Nb3CuO8 [P2_1/c] by HSEsol → calculated least direct gap 2.05 eV; vs measured: smallest direct gap 1.45 eV (powder, optical absorption edge)